r²SCAN run on LaGaOSe2 in Aem2 (remark: without LO-TO splitting) finished: highest Γ-point phonon frequency = 460 cm^-1
HSE06 run on Ti2Al in P-62m (remark: without LO-TO splitting) finished: highest Γ-point phonon frequency = 392 cm^-1
N12 run on Ga5PAs3Sb in R3m, +2.25% uniaxial strain along [11-20] (remark: without LO-TO splitting) finished: highest Γ-point phonon frequency = 353 cm^-1
PBEsol run on NiAlGe in F-43m, +0.8% uniaxial strain along [110] (remark: without LO-TO splitting) finished: highest Γ-point phonon frequency = 294 cm^-1
r²SCAN run on Ga3AsSb2 in I-4m2 (remark: without LO-TO splitting) finished: highest Γ-point phonon frequency = 243 cm^-1
PBEsol+D3 run on sphalerite-type CdTe, uniaxial strain ε = +1.6% along [110] (remark: without LO-TO splitting) finished: highest Γ-point phonon frequency = 159 cm^-1 [experimental value: unstrained CdTe (F-43m): highest zone-centre phonon = 141 cm⁻¹ (Raman scattering)]
MACE-MPA-0+D3(BJ) (machine-learned potential) run on CaOCl in C2/m (remark: without LO-TO splitting) finished: highest Γ-point phonon frequency = 939 cm^-1
PBEsol run on Rb2K2SeS in Pmn2_1, (010) plane strained biaxially by +0.5% (remark: without LO-TO splitting) finished: highest Γ-point phonon frequency = 182 cm^-1